Computed values

Crystal, Symmetry, Theory, Remark, Volume [Å³ per atom], measured
pyrite-type OsTe2, -, r2SCANh, -, 22, volume 21.81 Å³/atom (diffraction)
rock-salt VO, Fm-3m, RPBE, -, 10, volume 8.57 Å³/atom (diffraction)
vysotskite (PdS), #84, BLYP, -, 19, volume 17.08 Å³/atom (diffraction)
WAl4, Cm, r2SCAN+D4, -, 16, -
L12 Pd3Sn, -, B3LYP, -, 17, volume 15.71 Å³/atom (diffraction)
hexagonal Cs3As, #185, PBE, -, 50, "volume 46.77 Å³/atom (293 K, diffraction)"
orthorhombic CaSiN2, -, rev-vdW-DF2, -, 12, "volume 12.11 Å³/atom (150 K, diffraction)"
monoclinic KSi2P3, #15, HSEsol, -, 22, "volume 22.44 Å³/atom (296 K, diffraction)"
awaruite (FeNi3), -, HSEsol, -, 11, volume 11.14 Å³/atom (diffraction)
Heusler Ni2NbAl, -, revPBE, -, 14, -
tetragonal CoGa3, #136, r2SCAN, -, 15, volume 15.33 Å³/atom (diffraction)
LaIr2, Fd-3m, "MACE-MPA-0 (a learned potential that was trained on PBE), at its own relaxed structure and not DFT's", -, 19, volume 18.92 Å³/atom (diffraction)
Ru2TiSi, Fm-3m, rev-vdW-DF2, -, 13, -
antifluorite Rb2S, Fm-3m, r2SCAN+D4, -, 39, volume 37.31 Å³/atom (diffraction)
orthorhombic HfAu3, #59, PBE, -, 18, -
orthorhombic Ba2GdInSe5, #36, vdW-DF2, -, 33, "volume 29.57 Å³/atom (153 K, diffraction)"
tetragonal Eu2ZnGe2OS6, #113, RPBE, -, 24, -
Nd2Zr2O7, Fd-3m, vdW-DF2, -, 15, volume 13.86 Å³/atom (diffraction)
A-type Pr2O3, -, AM05, -, 16, Pr2O3 (P321): volume 15.40 Å³/atom (diffraction)
filled skutterudite LaOs4Sb12, -, revPBE, -, 25, -
ferroelectric LiNbO3, #161, r2SCAN+D4, -, 10, volume 10.55 Å³/atom (diffraction)
orthorhombic KCN, #59, BEEF-vdW, -, 24, -
orthorhombic Tl2SeO4, #62, r2SCAN0, it relaxed far from the starting structure, 19, volume 18.91 Å³/atom (diffraction)
demicheleite-(Cl) (BiSCl), -, vdW-DF3-opt2, -, 26, volume 25.33 Å³/atom (diffraction)